MACE-MPA-0 (machine-learned potential) predicts that ZrW3Si2 [Fmm2, orthorhombic] has a shear modulus (Hill average) of 116.9 GPa, a Young's modulus (Hill average) of 306.0 GPa, a Poisson's ratio (Hill average) of 0.309, a longitudinal speed of sound in a polycrystal of 5.785 km/s, a transverse speed of sound in a polycrystal of 3.042 km/s and an elastic Debye temperature of 407.9 K. PET-MAD-S 1.6 (machine-learned potential) predicts that WRu2Al8 [C2/m, monoclinic] has a shear modulus (Hill average) of 75.46 GPa, a Young's modulus (Hill average) of 192.7 GPa, a Poisson's ratio (Hill average) of 0.277, a longitudinal speed of sound in a polycrystal of 6.227 km/s, a transverse speed of sound in a polycrystal of 3.458 km/s and an elastic Debye temperature of 471.4 K. SevenNet-l3i5 (machine-learned potential) gives LiTaO2 [R3m, rhombohedral] a shear modulus (Hill average) of 42.23 GPa, a Young's modulus (Hill average) of 117.7 GPa, an elastic constant C11 of 400.5 GPa, an elastic constant C12 of 179.4 GPa, an elastic constant C13 of 85.99 GPa and an elastic constant C33 of 247.1 GPa. PET-MAD-S 1.6 (machine-learned potential) predicts that kesterite CZGS has a shear modulus (Hill average) of 32.15 GPa, a Young's modulus (Hill average) of 84.48 GPa, an elastic constant C11 of 100.3 GPa, an elastic constant C12 of 62.67 GPa, an elastic constant C13 of 63.40 GPa and an elastic constant C33 of 101.0 GPa. PET-MAD-S 1.6 (machine-learned potential) gives Ti2ZnN [R-3m, rhombohedral] a shear modulus (Hill average) of 91.10 GPa, a Young's modulus (Hill average) of 225.1 GPa, an elastic constant C11 of 297.2 GPa, an elastic constant C12 of 64.05 GPa, an elastic constant C13 of 77.04 GPa and an elastic constant C33 of 249.0 GPa. PET-OMAD-S+D3(BJ) (machine-learned potential) predicts that Ba4AsTe2Br [I4/mmm] has a shear modulus (Hill average) of 18.04 GPa, a Young's modulus (Hill average) of 45.66 GPa, an elastic constant C11 of 90.45 GPa, an elastic constant C12 of 6.02 GPa, an elastic constant C13 of 7.60 GPa and an elastic constant C33 of 70.09 GPa. SevenNet-0 (machine-learned potential) predicts that NdCuO3 [Pm-3m, cubic] has a shear modulus (Hill average) of 82.31 GPa, a Young's modulus (Hill average) of 215.7 GPa, an elastic constant C11 of 313.8 GPa, an elastic constant C12 of 127.7 GPa, an elastic constant C44 of 75.83 GPa and a Poisson's ratio (Hill average) of 0.310. SevenNet-0 (machine-learned potential) predicts that BaCuZnAl [R3m, rhombohedral] has a shear modulus (Hill average) of 16.21 GPa, a Young's modulus (Hill average) of 43.05 GPa, an elastic constant C11 of 75.25 GPa, an elastic constant C12 of 34.96 GPa, an elastic constant C13 of 26.04 GPa and an elastic constant C33 of 57.34 GPa. MACE-MPA-0 (machine-learned potential) predicts that CrGaF6 [R-3, rhombohedral] has a shear modulus (Hill average) of 46.47 GPa, a Young's modulus (Hill average) of 98.12 GPa, an elastic constant C11 of 84.70 GPa, an elastic constant C12 of -20.59 GPa, an elastic constant C13 of 30.86 GPa and an elastic constant C33 of 122.6 GPa. PET-OMat-S (machine-learned potential) predicts that Co2AgPd [P21/m] has a shear modulus (Hill average) of 46.58 GPa, a Young's modulus (Hill average) of 125.6 GPa, a Poisson's ratio (Hill average) of 0.348, a longitudinal speed of sound in a polycrystal of 4.488 km/s, a transverse speed of sound in a polycrystal of 2.167 km/s and an elastic Debye temperature of 301.6 K. r2SCAN meta-GGA gives Nb2AuAl3 [R-3m, rhombohedral] a shear modulus (Hill average) of 114.3 GPa, a Young's modulus (Hill average) of 279.0 GPa, an elastic constant C11 of 306.2 GPa, an elastic constant C12 of 78.87 GPa, an elastic constant C13 of 94.07 GPa and an elastic constant C33 of 355.3 GPa. DFT (PBEsol) gives Lu2TaNbN4O2 [Pm, monoclinic] a shear modulus (Hill average) of 50.43 GPa, a Young's modulus (Hill average) of 138.3 GPa, a Poisson's ratio (Hill average) of 0.371, a longitudinal speed of sound in a polycrystal of 5.121 km/s and a transverse speed of sound in a polycrystal of 2.317 km/s. PET-OMat-S (machine-learned potential) gives Au2InSn [Cm, monoclinic] a shear modulus (Hill average) of 6.29 GPa, a Young's modulus (Hill average) of 18.26 GPa, a highest zone-centre vibration of the computed cell of 131.8 cm⁻¹, an energy relative to the R3m order of 13.63 meV/atom, a Poisson's ratio (Hill average) of 0.452 and a longitudinal speed of sound in a polycrystal of 2.573 km/s. PET-OMat-S (machine-learned potential) predicts that Sc3Te4 [C2/m, monoclinic] has a shear modulus (Hill average) of 26.87 GPa, a Young's modulus (Hill average) of 66.45 GPa, a Poisson's ratio (Hill average) of 0.237, a longitudinal speed of sound in a polycrystal of 3.842 km/s, a transverse speed of sound in a polycrystal of 2.257 km/s and an elastic Debye temperature of 242.4 K. DFT (PBEsol) gives SnSiO4 [Cmmm, orthorhombic] a shear modulus (Hill average) of 128.7 GPa, a Young's modulus (Hill average) of 327.9 GPa, a Poisson's ratio (Hill average) of 0.274, a longitudinal speed of sound in a polycrystal of 8.386 km/s and a transverse speed of sound in a polycrystal of 4.680 km/s. r2SCAN meta-GGA gives As2InSe4Cl [C2/m, monoclinic] a shear modulus (Hill average) of 15.19 GPa, a Young's modulus (Hill average) of 38.97 GPa, a Poisson's ratio (Hill average) of 0.283, a longitudinal speed of sound in a polycrystal of 3.161 km/s and a transverse speed of sound in a polycrystal of 1.739 km/s. PET-OMat-S+D3(BJ) (machine-learned potential) gives In4Al2SbAs5 [P3m1, trigonal] a shear modulus (Hill average) of 24.11 GPa, a Young's modulus (Hill average) of 63.09 GPa, an elastic constant C11 of 85.61 GPa, an elastic constant C12 of 40.15 GPa, an elastic constant C13 of 34.05 GPa and an elastic constant C33 of 107.0 GPa. PET-OMAD-S+D3(BJ) (machine-learned potential) predicts that Al3B4P5As2 [Imm2] has a shear modulus (Hill average) of 68.84 GPa, a Young's modulus (Hill average) of 173.1 GPa, a Poisson's ratio (Hill average) of 0.257, a Vickers hardness (empirical estimate) of 10.39 GPa, a longitudinal speed of sound in a polycrystal of 7.933 km/s and a transverse speed of sound in a polycrystal of 4.536 km/s. DFT-LDA gives LiVPtZn [F-43m, cubic] a shear modulus (Hill average) of 74.99 GPa, a Young's modulus (Hill average) of 196.2 GPa, an elastic constant C11 of 215.4 GPa, an elastic constant C12 of 147.7 GPa, an elastic constant C44 of 126.8 GPa and a Poisson's ratio (Hill average) of 0.308. PET-OMat-S (machine-learned potential) predicts that MgRh2S4 [Fd-3m, cubic] (at the lattice parameters of MnRh2S4) has a shear modulus (Hill average) of 37.90 GPa, a Young's modulus (Hill average) of 102.2 GPa, an elastic constant C11 of 147.2 GPa, an elastic constant C12 of 95.19 GPa, an elastic constant C44 of 48.82 GPa and a Poisson's ratio (Hill average) of 0.349. r2SCAN meta-GGA predicts that BaScTe2F [P4/mmm] has a shear modulus (Hill average) of 32.80 GPa, a Young's modulus (Hill average) of 81.75 GPa, an elastic constant C11 of 105.8 GPa, an elastic constant C12 of 31.34 GPa and an elastic constant C13 of 20.07 GPa. In experiments on Sb2Te3 (R-3m), the shear modulus is 18 GPa (polycrystal, 300 K, resonant ultrasound), the Young's modulus is 45 GPa (polycrystal, 300 K, resonant ultrasound), the longitudinal speed of sound is 2900 m/s (bulk reference value) and the transverse speed of sound is 1.75 km/s (polycrystal, 300 K, resonant ultrasound). In experiments on Sb2Te3 (trigonal, R-3m), the Debye temperature is 160 K (80 K). PET-OMat-S (machine-learned potential) predicts that antimony tritelluride [Fdd2, orthorhombic] (remark: doubtful: it relaxed to a cell whose proportions differ from the given one's by over 8%) has a shear modulus (Hill average) of 9.84 GPa, a Young's modulus (Hill average) of 24.60 GPa, a Poisson's ratio (Hill average) of 0.250, a longitudinal speed of sound in a polycrystal of 2.266 km/s, a transverse speed of sound in a polycrystal of 1.308 km/s and an elastic Debye temperature of 130.7 K. MACE-MPA-0 (machine-learned potential) gives Ca4Au4Si3Ge [R3, rhombohedral] a shear modulus (Hill average) of 9.10 GPa, a Young's modulus (Hill average) of 25.99 GPa, an elastic constant C11 of 78.83 GPa, an elastic constant C12 of 53.11 GPa, an elastic constant C13 of 49.42 GPa and an elastic constant C33 of 79.88 GPa. PET-MAD-S 1.6 (machine-learned potential) gives RaP2O6 [P-31m] a shear modulus (Hill average) of 67.68 GPa, a Young's modulus (Hill average) of 172.9 GPa, an elastic constant C11 of 305.6 GPa, an elastic constant C12 of 93.54 GPa, an elastic constant C13 of 57.04 GPa and an elastic constant C33 of 185.0 GPa. PET-OMat-S (machine-learned potential) gives LaCu2Ga2 [P4/nmm, tetragonal] a shear modulus (Hill average) of 22.48 GPa, a Young's modulus (Hill average) of 61.82 GPa, an elastic constant C11 of 136.9 GPa, an elastic constant C12 of 39.88 GPa, an elastic constant C13 of 70.96 GPa and an elastic constant C33 of 104.5 GPa. SevenNet-l3i5 (machine-learned potential) gives BaIrPbO6 [P312] a shear modulus (Hill average) of 28.42 GPa, a Young's modulus (Hill average) of 74.91 GPa, an elastic constant C11 of 134.5 GPa, an elastic constant C12 of 75.05 GPa, an elastic constant C13 of 43.16 GPa and an elastic constant C33 of 72.81 GPa. PET-OMat-S (machine-learned potential) predicts that K2MgZrSe3S [P1, triclinic] has a shear modulus (Hill average) of 22.89 GPa, a Young's modulus (Hill average) of 57.37 GPa, a highest zone-centre vibration of the computed cell of 282.7 cm⁻¹, an energy relative to the Pm order of 4.037 meV/atom, a Poisson's ratio (Hill average) of 0.253 and a longitudinal speed of sound in a polycrystal of 4.330 km/s. r2SCAN meta-GGA gives Ga2B4AsSb5 [Pmm2, orthorhombic] a shear modulus (Hill average) of 64.27 GPa, a Young's modulus (Hill average) of 154.1 GPa, a Poisson's ratio (Hill average) of 0.198, a Vickers hardness (empirical estimate) of 9.705 GPa, a longitudinal speed of sound in a polycrystal of 5.410 km/s and a transverse speed of sound in a polycrystal of 3.318 km/s. PET-MAD-S 1.6 (machine-learned potential) gives TaRu7 [Fm-3m, cubic] a shear modulus (Hill average) of 123.7 GPa, a Young's modulus (Hill average) of 318.6 GPa, an elastic constant C11 of 340.3 GPa, an elastic constant C12 of 204.8 GPa, an elastic constant C44 of 185.0 GPa and a Poisson's ratio (Hill average) of 0.288. MACE-MPA-0 (machine-learned potential) gives MnFe6Al5 [Cmmm, orthorhombic] a shear modulus (Hill average) of 84.19 GPa, a Young's modulus (Hill average) of 209.5 GPa, a Poisson's ratio (Hill average) of 0.244, a longitudinal speed of sound in a polycrystal of 6.345 km/s, a transverse speed of sound in a polycrystal of 3.692 km/s and an elastic Debye temperature of 536.2 K. PET-OMAD-S (machine-learned potential) gives LiAlSiS4 [I-4, tetragonal] a shear modulus (Hill average) of 15.39 GPa, a Young's modulus (Hill average) of 39.66 GPa, an elastic constant C11 of 51.29 GPa, an elastic constant C12 of 12.05 GPa, an elastic constant C13 of 28.44 GPa and an elastic constant C33 of 43.06 GPa. EAM (force field) predicts that Zr5Cu3 [P4/mmm, tetragonal] has a shear modulus (Hill average) of 50.22 GPa, a Young's modulus (Hill average) of 128.5 GPa, an elastic constant C11 of 158.0 GPa, an elastic constant C12 of 58.29 GPa, an elastic constant C13 of 74.47 GPa and an elastic constant C33 of 142.1 GPa.